We ran r2SCAN on the magnesium vanadium molybdenum sulfide MgV$_2$Mo$_6$S$_{16}$ (Pnnm) and found that its volumetric mass density is 4.33 g/cm³, its ΔE vs. competing phases is 37 meV atom⁻¹ and its cohesive energy is 4.73 eV per atom. We ran r2SCAN on the (110) surface of Sc2Rh3Al9 (C2/c) and found that its specific surface energy is 1.87 J/m². When B11 AuTi (P4/nmm) is calculated with r2SCAN, the magnetization M is 0.00 μB/atom. When the (10-1) surface of MnSn2O5 (P-1) is calculated with r2SCAN, the specific surface energy is 1.28 J/m². We ran r2SCAN on ReTa$_3$Sb$_{12}$O$_{32}$ (P1) (remark: the magnetic order is undecided) and found that its max. atomic moment is 0.84 μ_B and its magnetization is 0.04 T. In experiments on InPO4 (orthorhombic, Cmcm), the band gap is 4.5 eV. We ran DD-r²SCANH with spin-orbit coupling on InPO4 (I41/amd) and found that its calculated band gap is 6.94 eV. When the titanium tungsten arsenide TiW$_7$As$_2$ (Pmma) is calculated with r2SCAN, the volumetric mass density is 15.31 g/cm³, the ΔE vs. competing phases is 106 meV atom⁻¹, the cohesive energy is 6.74 eV per atom and the density of states at the Fermi level is 0.38 per eV per atom. We ran r2SCAN on the (100) surface of Co5Ga (C2/m) and found that its electron work function is 4.65 eV. We ran r2SCAN on the tantalum vanadium silicide TaV$_2$Si (P4$_2$/mmc) and found that its bulk modulus is 201 GPa. In the lab, InAs (F-43m) shows a band gap of 0.36 eV (cubic, 300 K) and a density of 5.7 g/cm³ (zincblende, 298 K). We ran HSEsol on ZB indium arsenide and found that its calculated minimum direct band gap is 0.41 eV, its volumetric mass density is 5.70 g/cm³ and its ΔE vs. competing phases is -267 meV atom⁻¹. We ran r²SCANh on the titanium tin oxide TiSn$_3$O$_8$ (Immm) and found that its magnetization M is 0.00 μB/atom. When the Pd-Au-Al compound PdAuAl (P$\bar{6}$2m) is calculated with r²SCAN+rVV10, the magnetization M is 0.00 μB/atom. We ran r2SCAN on the Fe-Co-Al compound Fe$_3$CoAl$_4$ (P4/mmm) and found that its signed spin polarisation of the current (majority +, minority −) is 0.00 %, its smallest principal plasma frequency is 2.65 eV, its free-carrier plasma frequency along the direction where it is highest is 2.79 eV, its resistivity scaling figure of merit ρ$_0$ × λ is 27.4 10⁻¹⁶ Ω m², its ρλ figure of merit along the optimum axis is 24.2 10⁻¹⁶ Ω m² and its product of bulk resistivity and mean free path along the least favourable axis is 37.1 10⁻¹⁶ Ω m². We ran learned potential, on a structure that it relaxed and DFT didn't on the (110) face of Mg-Fe-Ir compound MgFeIr$_2$ (Fm$\bar{3}$m) (slab: large) and found that its E$_{ads}$(N) from an ML potential on its own relaxed geometry without DFT relaxation is -0.45 eV, its E$_{ads}$(O) from an ML potential on its own relaxed geometry without DFT relaxation is -0.19 eV and its nitrogen adsorption energy minus oxygen adsorption energy from a machine-learning force field (MLFF), on an MLFF-optimised structure not optimised by DFT is -0.27 eV. We ran r2SCAN on the Cu$_2$Mg$_2$Sr$_2$BaP$_4$(10$\bar{1}$4) surface (P$\bar{3}$m1) and found that its specific surface energy is 0.79 J/m². We ran r2SCAN on the lutetium manganese vanadium oxide LuMnVO$_4$ (P4$_1$22) and found that its volumetric mass density is 6.72 g/cm³, its ΔE vs. competing phases is 51 meV atom⁻¹ and its cohesive energy is 6.21 eV per atom. When the K$_4$BaC$_2$N$_4$S(103) surface (I4/mmm) is calculated with r2SCAN (remark: perhaps lowered by a distortion), the specific surface energy is 0.37 J/m². When the (121) face of W-Pt compound WPt$_4$ (I4/m) is calculated with r2SCAN, the specific surface energy is 2.01 J/m². We ran HSEsol on pyrite-type CdS$_2$ and found that its magnetization M is 0.00 μB/atom. We ran r²SCAN+rVV10 on LiYMgTe3 (P6322) and found that its formation energy from the elements is -1.33 eV per atom. When the zirconium aluminum nitride Zr$_6$Al$_4$N$_3$ (C2/m) is calculated with r2SCAN, the volumetric mass density is 5.69 g/cm³, the ΔE vs. competing phases is 74 meV atom⁻¹, the cohesive energy is 5.98 eV per atom and the density of states at the Fermi level is 0.34 per eV per atom. When V2O5 (Pmmn) is measured, the volume is 12.91 Å³/atom (diffraction). When gamma′-vanadium pentoxide is calculated with r²SCAN+U, the mean atomic volume is 13.8 Å³/atom. When the (001) face of gallium thorium nitride GaTh$_2$N$_2$ (P4/nmm) is calculated with LDA, the specific surface energy is 0.89 J/m². We ran r2SCAN on MnU4N8 (P4/mmm) and found that its magnetization M is 0.00 μB/atom.